DFT results

At the EAM (force field) level, PtAgCu3 (space group R3m) (on the lattice of NiAgCu3) shows a lowest optical phonon at the zone centre (negative if imaginary) of 50.05 cm⁻¹.
According to GGA-PBEsol, HgO (space group R3m) has a lowest optical phonon at the zone centre (negative if imaginary) of 22.60 cm⁻¹.
According to r²SCAN, Ba3PtO4 (space group I4/mmm) has a lattice constant a of 6.400 Å, a lattice constant c of 7.114 Å, a density of 7.650 g/cm³ and a mean distance to the nearest neighbour of 2.309 Å.
At the HSE level, YAuP (yttrium gold phosphide) (space group P-6m2) shows a density of states within about 0.2 eV of the Fermi level of 0.422 states/eV per atom, a mean Fermi velocity of 5.432 10⁵ m/s, a shear modulus (Hill average) of 46.21 GPa, a Young's modulus (Hill average) of 121.8 GPa, an elastic constant C11 of 195.9 GPa and an elastic constant C12 of 129.3 GPa.
At the DSH+SOC level, AuSbO4 (space group C2/c) shows a theoretical band gap of 5.1 eV.
At the r²SCAN level, IrCo3Si4 (iridium cobalt silicide) (space group R3) shows an elastic constant C44 of 106.7 GPa, a Poisson's ratio (Hill average) of 0.310, a longitudinal speed of sound in a polycrystal of 6.692 km/s, a transverse speed of sound in a polycrystal of 3.513 km/s and an elastic Debye temperature of 520.9 K.
At the HSE level, intermetallic V6Pd2CuAu (space group Amm2) shows a theoretical band gap of 0.0 eV.
According to rVV10, BeSe (space group P4/nmm) (+1% uniaxial strain along [100], other dimensions held) (remark: without LO-TO splitting) has a highest zone-center phonon frequency of 586 cm-1. Measurements on BeSe (F-43m) find a highest zone-centre phonon of 501 cm⁻¹ (film, Raman scattering).
According to GGA-PBEsol, intermetallic RuPd3 (space group Pm-3m) has an elastic Debye temperature of 391.4 K.
According to r²SCAN, InRhF6 (space group R-3) has a volume of 13 Å³/atom.
According to SevenNet-l3i5 (machine-learned potential), Sn2TaNbO7 (tin tantalum niobium oxide) (space group Cm) has a bulk modulus of 75 GPa.
According to SCAN+rVV10, copper indium telluride (space group I-42d) (-2% axial strain in the [100] direction) has a theoretical smallest direct gap of 0.207 eV. In experiments on unstrained CuInTe2 (I-42d), the band gap is 0.95 eV.
According to r2SCAN+SOC, InAl4PAs4 (space group Imm2) has a volume of 23 Å³/atom.
According to LDA, Cu2CdGeSSe3 (space group Cm) has a volume of 22 Å³/atom.
At the HISS+SOC level, Pb3Hg2ZnS6 (lead mercury zinc sulfide) (space group P3m1) shows a volume of 29 Å³/atom.
According to SG4, intermetallic PtAu (space group R-3m) has a formation energy of 0.0 eV/atom.
At the HSE level, In2GaAlN4 (indium gallium aluminum nitride) (space group R3m) shows a theoretical smallest direct gap of 1.631 eV.
At the PBEsol+U level, Li2TiN2 (lithium titanium nitride) (space group P-3m1) shows a static dielectric constant of 49.
According to vdW-DF-cx, CsTl2NbSe4 (cesium thallium niobium selenide) (space group I-42m) has a hole mass (harmonic mean over directions) of 0.571 m_e.
According to r²SCAN, InAl3As2Sb2 (space group R3m) has a lattice constant a of 4.268 Å, a lattice constant c of 41.78 Å, a density of 4.452 g/cm³ and a mean distance to the nearest neighbour of 2.547 Å.
At the r2SCAN+rVV10 level, Co2Ni2AsP (space group Imma) (remark: doubtful: the cell and its end members may not have kept one structure) shows an energy of mixing from CoNiP and CoNiAs in the P4/nmm structure of 12.77 meV/atom.
At the r²SCAN level, CsSn2F5 (space group I4/mmm) shows a volume of 19 Å³/atom.
According to DD-PBE0, Cs4Pt2S2TeSe (space group Cm) has a theoretical smallest direct gap of 2.578 eV.
According to HSE, intermetallic La4NiIn3 (space group Pmm2) has a volume of 30 Å³/atom.
According to r²SCAN, In5N2P2As (space group Imm2) has a volume of 22 Å³/atom.
According to MS1, Au3NbSe3Te (space group R3m) has a formation energy of -0.4 eV/atom.
At the MS-PBEl level, w-boron arsenide shows an energy relative to the zinc blende structure of 10.34 meV/atom.
According to LDA, lithium bismuthide (space group Immm) (remark: doubtful) has a hole mass (harmonic mean over directions) of 0.218 m_e.
At the r²SCAN level, ZrSi5C4Ge2 (space group P3m1) shows a density of states within about 0.4 eV of the Fermi level of 0.230 states/eV per atom.
According to HSE, Ta2ZnC (tantalum zinc carbide) (space group R-3m) has a density of states within about 0.2 eV of the Fermi level of 0.188 states/eV per atom and a mean Fermi velocity of 4.787 10⁵ m/s.
According to r2SCAN+rVV10, BN (space group Fmm2) (-1% biaxial strain in the (010) plane) has a longest distance from B to its first shell of neighbours of 1.430 Å and a strain normal to the (010) plane of -0.124 %.
At the MACE-MPA-0 (machine-learned potential) level, intermetallic TiRu2RhAl2 (space group Cmmm) (remark: without LO-TO splitting) shows a highest zone-center phonon frequency of 315 cm-1.